Calculated properties

* orthorhombic CsRb₃P₂Br₁₀ (Pmm2): HSE06 calculated band gap 3.22 eV
* monoclinic ordered LaP₀.₈Sb₀.₂ (C2/m), +1% biaxial strain in the (001) plane, other dimensions held: r²SCAN N(E) within ~0.2 eV of E_F 0.083 states/eV per atom
* tetragonal V₅W₃ (P4/mmm): PET-OMAD-S (machine-learned potential) frequency of the lowest Γ-point optical mode (negative values denote imaginary frequencies) 44.62 cm^-1
* monoclinic La₂YCu₃O₆ (C2/m), +3% biaxial strain in the (001) plane, other dimensions held: LDA orientationally averaged effective hole mass (harmonic average) 1.726 mₑ
* beta-USi₂, +1% biaxial strain in the (10-10) plane: HSE06 V/N 18.4 A^3/atom; vs expt.: unstrained USi2 (P6/mmm): volume 20.08 Å³/atom (diffraction)
* tetragonal Ag₂Bi₂ZrO₄Se₂ (I4/mmm), -0.75% biaxial strain in the (001) plane: PBEsol V/N 16.1 A^3/atom
* Pt2Cu2Zn (R-3m): r²SCAN V/N 13.6 A^3/atom
* orthorhombic CsAuHgSe₂ (Cmme): HSE06 calculated minimum direct band gap 2.438 eV
* trigonal Sr₆AgPt (P3): PBEsol N(E) within ~0.4 eV of E_F 0.760 states/eV per atom, energy difference ΔE with respect to the R3̄ ordered configuration 4.692 meV/atom
* hexagonal LaSeF (P6₃/mmc), +2% biaxial strain in the (0001) plane, other dimensions held: LDA calculated minimum direct band gap 1.572 eV; vs expt.: unstrained LaSeF (P63/mmc): band gap 2.81 eV (powder, diffuse reflectance)
* orthorhombic Co₅Al₆ (Immm), +0.8% uniaxial strain along [100]: r2SCAN+rVV10 N(E) within ~0.4 eV of E_F 0.397 states/eV per atom
* monoclinic CsRb₂I₃Br₆ (C2/m): rSCAN calculated band gap 2.20 eV